PbSrTi2O6 in P4/mmm, at 10 GPa
functional: r²SCAN
calculated E_gap: 1.8 eV
measured: Pb0.5Sr0.5TiO3 (alloy): optical gap = 3.55 eV (film)

ZrCo6Ge6 in P6/mmm
functional: PW91
calculated E_gap: 0.0 eV

scandium niobate (ScNbO4) in Cmmm, uniaxially strained by +1.5% along [010]
functional: GGA-PBE
calculated E_gap: 2.1 eV
measured: unstrained ScNbO4 (monoclinic wolframite-type, P2/c): band gap = 4.8 eV (powder, UV-vis diffuse reflectance)

In4GaYN6 in Cm
functional: GW (G0W0 from PBE)
calculated E_gap: 1.1 eV

SbPO5 in Cc
functional: HSE06@PBE
calculated E_gap: 3.1 eV

Al4PAs3 in Amm2, +0.75% equibiaxial strain in (001)
functional: HSE06
calculated E_gap: 2.0 eV

lithium hexafluoroaurate (LiAuF6) in R-3
functional: HSE06@PBE
calculated E_gap: 4.4 eV

AuGaSe2 in P-6m2
functional: PBE+D3
calculated E_gap: 0.0 eV

InAlN2 in P3m1, uniaxially strained by +0.75% along [1-100]
functional: HSE06@PBE
calculated E_gap: 2.1 eV
measured: Al0.5In0.5N (alloy, wurtzite, P63mc): optical gap = 2.56 eV (film, sputtered on sapphire, degenerate n-type 10^20-10^21 cm-3, Burstein-Moss shifted)

pyrite-type RuS2 in Pa-3, started as pyrite
functional: GW (G0W0 from PBE)
calculated E_gap: 0.7 eV
measured: band gap = 1.3 eV (single crystal, optical)

TiPTe3, sheet
functional: LDA
calculated E_gap: 0.0 eV

In2AsSb in R3m, +2% uniaxial strain along [1-100], other dimensions held
functional: GGA-PBEsol
calculated E_gap: 0.0 eV
measured: InAs0.50Sb0.50 (alloy, zinc blende, F-43m): band gap = 0.11 eV (film, 5 K, magneto-infrared transmission)

GeBiSbTe4 in R-3m, at 4 GPa
functional: r2SCAN+rVV10
remark: doubtful: the gap is so narrow that the bands may be crossed or inverted
calculated E_gap: 0.1 eV
measured: GeBiSbTe4 (trigonal, R-3m) at ambient pressure: band gap = 0.2 eV

tetragonal STO, -1% equibiaxial strain in (001)
functional: PBE0
calculated E_gap: 4.1 eV
measured: unstrained SrTiO3 (perovskite, I4/mcm): band gap = 3.22 eV (single crystal, 8 K, photoluminescence)

CdCl2 in R-3m, +4.5% biaxial strain in the (0001) plane
functional: PBE+D3(BJ)
calculated E_gap: 3.0 eV
measured: unstrained CdCl2 (R-3m): band gap = 6.4 eV (single crystal, near-normal-incidence reflectance)

Sn7Si in P-43m
functional: r²SCAN
calculated E_gap: 0.0 eV

Cs2TlBiBr6 in Fm-3m, -0.8% equibiaxial strain in (001)
functional: HSE06@PBE
calculated E_gap: 2.1 eV

trigonal GST-147
functional: PBE0
remark: doubtful: the step to a band edge, which was taken from another method's bands, may not hold here
calculated E_gap: 0.8 eV
measured: GeSb4Te7 (amorphous): optical gap = 0.5 eV (film, optical transmission)

TlCu7O4 in P2/m
functional: GGA-PBEsol
calculated E_gap: 0.3 eV

VCoSi in Pnma, under +2.25% shear between [001] and [010]
functional: LDA
calculated E_gap: 0.0 eV

Ag3Cu3In2 in Pmm2, uniaxially strained by -2% along [100]
functional: GGA-PBEsol
calculated E_gap: 0.0 eV

Ti6AlInC2 in Pmma, +3% equibiaxial strain in (100)
functional: GGA-PBEsol
calculated E_gap: 0.0 eV

15R-zinc sulphide
functional: HSE06
calculated E_gap: 3.5 eV
measured: ZnS (sphalerite, F-43m): band gap = 3.8 eV (p-type)

YGaAl4N6 in Cm, +1% equibiaxial strain in (001), other strain components zero
functional: PBE0@PBE
calculated E_gap: 4.5 eV